Calculated properties

* Ga3B2As4Sb [Cm]: DFT-HSE06 calculated minimum direct energy gap 1.338 eV
* cubic Ba2AlNbO6 [Fm-3m], -1% biaxial strain in the (111) plane: DFT-PBEsol cell volume per atom 12.3 Å³/atom
* ZnPbTi4N2 [P-6m2]: DFT-r2SCAN lattice parameter a 3.099 Å, unit-cell parameter c 13.50 Å, volumetric mass density 7.278 g/cc, mean NN distance 2.295 Å, minimum distance from Ti to its nearest neighbors 2.086 Å, largest Ti–ligand distance in the first coordination shell 2.102 Å
* monoclinic ordered GeSSe0.5Te0.5 [Pm], +1.5% biaxial strain in the (100) plane: rev-vdW-DF2 DOS within ~0.2 eV of E_F 0.320 states/eV per atom, ⟨σ_∥⟩ (tension positive) 1.853 GPa
* tetragonal Li8Si [I4/mmm]: DFT-HSE06 (remark: doubtful: it includes the strain energy of another functional's geometry) ΔH_f -0.09 eV atom⁻¹
* monoclinic TiGeO4 [P2_1/c]: rigid-ion Morse (force field) cell volume per atom 9.9 Å³/atom
* tetragonal ordered Ba0.5Sr0.5Se0.75Te0.25 [I4/mmm], at 4 GPa: B1WC calculated minimum direct energy gap 2.447 eV
* HfSiSe [P4/nmm], -1% biaxial strain in the (100) plane: DFT-r2SCAN cell volume per atom 17.8 Å³/atom [experimental value: unstrained HfSiSe (P4/nmm): volume = 18.27 Å³/atom (diffraction)]
* tetragonal BaRuO4 [I4_1/amd]: SCAN net spin moment 0.00 μ_B/atom
* hexagonal Co3Mn [P-6m2]: r²SCAN+rVV10 (remark: doubtful) cell volume per atom 11.4 Å³/atom
* cubic Ba6MgPbO2 [Fm-3m], -1% biaxial strain in the (001) plane: DFT-HSE06 calculated VBM–CBM gap 0.00 eV
* orthorhombic In2Te3 [Fmm2]: r²SCAN+D3(BJ) volumetric mass density 6.333 g/cc, mean NN distance 2.923 Å, lattice parameter a 4.256 Å, b-axis length 20.68 Å, unit-cell parameter c 7.298 Å, ⟨d⟩ from the In site to its 6 NNs 3.011 Å [experimental value: In2Te3 (F-43m): density = 5.8 g/cm³]